Computed values

1. TlLaHf2S6 (Pmn21): r²SCAN+rVV10 bulk modulus B 82 GPa
2. PbU2O4Cl4 (C2/m): r²SCAN+rVV10 bulk modulus B 48 GPa
3. HfW2N4 (Pnnm): r²SCAN bulk modulus B 280 GPa
4. Y2Ir5B4 (Cmmm): r²SCAN bulk modulus B 210 GPa
5. FeNiPt2 (P4/mmm): r²SCAN bulk modulus B 232 GPa
6. Hf2Si2AsTe (P4/nmm), NSP calculation: r²SCAN bulk modulus B 105 GPa
7. TaO2F (Pnma): r²SCAN+rVV10 bulk modulus B 77 GPa [measured: TaO2F (Pm-3m): bulk modulus = 36 GPa]
8. MoIr3 (Pm-3m): PBE bulk modulus B 335 GPa
9. Sc3Zr3N2S4 (P3m1): r²SCAN bulk modulus B 152 GPa
10. CeMgF6 (R-3): r²SCAN+U bulk modulus B 9 GPa
11. Pb2TeO5 (C2/c): r²SCAN bulk modulus B 80 GPa
12. PbSnSe2 (R-3m): r²SCAN bulk modulus B 52 GPa
13. CoNi2Sn4 (C2/m): r²SCAN bulk modulus B 116 GPa
14. NbBeSi (Pnma): r²SCAN bulk modulus B 178 GPa
15. Ce2RhIn8 (P4/mmm): PBE bulk modulus B 61 GPa [measured: bulk modulus = 71.4 GPa (tetragonal Ho2CoGa8 type, powder, 295 K, high-pressure x-ray diffraction)]
16. BiIr2AsS2 (P21): r²SCAN+rVV10 bulk modulus B 159 GPa